Computed values

formula	symmetry	system	experiment	functional	remark	result
indium aluminum arsenide In2AlAs3	I-4m2	(100) face, 10.5 Å film	-	r2SCAN	-	electron affinity χ 4.11 eV
hafnium tantalum niobium carbide HfTa2NbC4	P-1	-	-	PBEsol	-	average volume per atom 11.2 Å³ per atom
Na2AgAl3O6	C2/m	Sn substituting for Al (site 2 of 2), 1 in 12	-	PBEsol	-	cell length a 11.27 Å; cell parameter along the b axis 8.739 Å; c lattice constant 5.056 Å; avg. dopant–NN distance (6 neighbors) 2.081 Å; change in average atomic volume 3.797 %
ScSbSeTe2	R3m	-	-	r2SCAN+D3(BJ)	doubtful	electron effective mass m* 0.35 m_0
gallium aluminum oxide GaAl3O6	R-3	-	GaAl3O6 (alloy, R-3c): band gap 7.88 eV (film, XPS energy-loss onset)	PBE	-	calculated minimum direct band gap 4.803 eV
4H-tin disulfide	-	-	-	PET-OMAD-S+D3(BJ) (machine-learned potential)	-	average volume per atom 21.1 Å³ per atom
Sn2Ge2S4Te3Se	-	2D slab	-	PBE	doubtful	DOS near E_F (about ±0.4 eV) 0.243 states/eV per atom
MoSe2 (molybdenum diselenide)	-	2D slab	-	LDA	-	ionisation energy 5.76 eV